First-principles data

orthorhombic Pb$_{4}$V$_{2}$O$_{4}$(Se$_{2}$O$_{5}$)(SeO$_{3}$)$_{4}$ [Fdd2], r2SCAN-optimized structure
functional: CAM-B3LYP
calculated smallest valence-to-conduction band separation at the same k-point: 6.65 eV

orthorhombic Dy$_{4}$GaSbS$_{9}$ [Aea2]
functional: LAK
remark: 4f levels left out
calculated smallest valence-to-conduction band separation at the same k-point: 2.89 eV
experiment: band gap 2.58 eV (orthorhombic)

orthorhombic Bi$_{2}$I$_{4}$O$_{13}$ [P2$_{1}$2$_{1}$2$_{1}$]
functional: r²SCAN0
calculated smallest valence-to-conduction band separation at the same k-point: 5.72 eV

cubic ZnTe
functional: r²SCAN+D4
calculated smallest valence-to-conduction band separation at the same k-point: 1.85 eV
experiment: band gap 2.3 eV (bulk)

zircon-type YbVO$_{4}$
functional: r²SCAN+D4
calculated smallest valence-to-conduction band separation at the same k-point: 0.89 eV
experiment: band gap 3.79 eV (optical absorption)

goslarite (ZnSO$_{4}$·7H$_{2}$O)
functional: DFT (LDA)
calculated smallest valence-to-conduction band separation at the same k-point: 4.73 eV

CaI2 [P-3m1], on the r2SCAN+rVV10 structure
functional: r²SCANh
calculated smallest valence-to-conduction band separation at the same k-point: 5.39 eV

perovskite KMgF$_{3}$ [Pm$\bar{3}$m]
functional: HSEsol
calculated smallest valence-to-conduction band separation at the same k-point: 9.89 eV

monoclinic Li$_{2}$In$_{2}$GeS$_{6}$ [Cc], r2SCAN-optimized structure
functional: PBE0
calculated smallest valence-to-conduction band separation at the same k-point: 3.83 eV
experiment: band gap 3.45 eV

monoclinic Ga$_{4}$SnS$_{7}$ [Pc]
functional: HSEsol
calculated smallest valence-to-conduction band separation at the same k-point: 3.46 eV
experiment: band gap 3.1 eV

β-Ga$_{2}$O$_{3}$ [C2/m]
functional: PBE+D3
calculated smallest valence-to-conduction band separation at the same k-point: 2.18 eV
experiment: smallest direct gap 4.9 eV (β, ARPES)

livingstonite HgSb$_{4}$S$_{8}$
functional: HSE06+D3
calculated smallest valence-to-conduction band separation at the same k-point: 1.77 eV